pyrochlore Yb2Ti2O7 | optB88-vdW | Yb spin magnetic moment m_s 0.77 μB [experimental value: ordered moment 0.95 μB (for Yb, at 0.06 K, by neutron diffraction, on a powder)]
cubic diamond (C) | optB88-vdW | compression modulus 431 GPa [experimental value: bulk modulus 435 GPa (diamond)]
hexagonal ReB2 | r²SCAN, corrected for spin-orbit coupling | formation energy per atom -0.43 eV/atom
ZnCo2O4 [Fd-3m] | DFT-LDA | highest Γ phonon frequency (with NAC) 720 cm^-1
hcp Tm [P63/mmc, no. 194] | revTPSS | longitudinal wave velocity v_l 3.10 km s⁻¹ | transverse sound velocity 1.86 km s⁻¹ | T_D 199 K [experimental value: longitudinal speed of sound 3.02 km/s, transverse speed of sound 1.77 km/s, Debye temperature 200 K (low-temperature limit)]
pyrite-type RhSe2 [Pa-3, no. 205] | RPBE | Rh spin magnetic moment m_s 0.00 μB
ZrW2O8 [P213, no. 198] | SCAN | formation energy per atom -2.65 eV/atom
2H-SnS2 [P-3m1], on the r2SCAN+rVV10 structure | QSGW | calculated VBM–CBM gap 2.97 eV [experimental value: band gap 2.2 eV (n-type)]
LuCo3 [R-3m, no. 166] | BLYP | lattice parameter a 4.991 angstrom | cell length c 24.406 angstrom [experimental value: a = 4.955, c = 24.101 Å (PuNi3 type, X-ray diffraction)]
CoPS3 [C2/m, no. 12] | rVV10 | Co spin magnetic moment m_s 0.85 μB [experimental value: ordered moment 3.5 μB (monoclinic layered, single crystal, for Co, 10 K, single-crystal neutron diffraction)]
GdAgGe [P-62m, no. 189] | HSEsol | formation energy per atom -0.73 eV/atom
Cs2SO4 [Pnma] | rev-vdW-DF2 | formation energy per atom -1.98 eV/atom [experimental value: formation enthalpy -1443 kJ/mol (orthorhombic)]
Bi12GeO20 [I23] | AM05 | volume 16.0 Å³/atom [experimental value: volume 15.82 Å³/atom (diffraction)]
KInS2 [C2/c] | r2SCAN meta-GGA | volume 28.5 Å³/atom [experimental value: volume 27.91 Å³/atom (diffraction)]
CsBiGeS4 [P21/c, no. 14] | revPBE | formation energy per atom -0.63 eV/atom
B2 RuGa | r²SCAN+rVV10 | crystal cohesive energy 5.20 eV/atom